chalcopyrite cadmium silicon arsenide [I-42d] by r²SCAN => lattice constant a 5.922 Å, lattice constant c 10.95 Å, density 5.024 g/cm³, mean distance to the nearest neighbour 2.438 Å, mean distance from Si to its 4 nearest neighbours 2.366 Å [experimental value: a = 5.884, c = 10.882 Å (chalcopyrite, 298 K), density = 5.12 g/cm³ (chalcopyrite, 298 K, X-ray)]
Pt4Tl2Bi3I3 [Cm] by PBE+D3(BJ) => calculated band gap 0.00 eV
rhombohedral Li4AgCl5 [R-3m], point defect Hg_{Li} (site 2 of 2), 1-in-12 replacement by PBE (remark: doubtful) => net spin moment of the cell 0.123 μB, largest spin moment on one atom 0.037 μB
(10-10)-oriented trigonal MoCrC2 surface [P-3m1], 4.9 Å thick by PBE (remark: doubtful) => density of states within about 0.2 eV of the Fermi level 0.872 states/eV per atom
YNbSe4 [P2/m] by PBE+D3(BJ) => mean spacing of the layers 5.885 Å
(010)-oriented monoclinic TiVO4 surface [Pc], 9.1 Å thick by PBEsol => work function 5.48 eV
(010)-oriented orthorhombic PtNi2Al3 surface [Cmmm], 12.3 Å thick by PBEsol => density of states within about 0.2 eV of the Fermi level 0.395 states/eV per atom
hcp Li [P63/mmc], neutral Li vacancy, 48-atom cell, from the pure elements by PBE => defect formation energy 0.59 eV [experimental value: Li (bcc, Im-3m): vacancy formation energy = 0.48 eV]
(0001)-oriented dhcp cobalt surface, 6.0 Å thick by PET-OMat-S (machine-learned potential) => surface energy 2.11 J/m² [experimental value: Co (Fm-3m): mean surface energy = 2.282 J/m² (high temperature, near melting point)]
orthorhombic K4P3 [Cmcm] by PBE => density 1.909 g/cm³, mean distance to the nearest neighbour 2.851 Å, lattice constant a 5.003 Å, lattice constant b 11.47 Å, lattice constant c 15.11 Å, mean distance from P to its nearest neighbour 2.193 Å [experimental value: a = 5.049, b = 11.197, c = 14.788 Å (diffraction, on the paper's own axes)]
gamma-germanium nitride [Fd-3m], point defect Al_{Ge} (4-fold site), 1-in-12 replacement by LDA => substitution energy -0.92 eV
(11-20)-oriented trigonal TaNbN surface [P3m1], 7.7 Å thick by PBE (remark: doubtful: it includes the strain energy of another functional's geometry) => surface energy 2.61 J/m²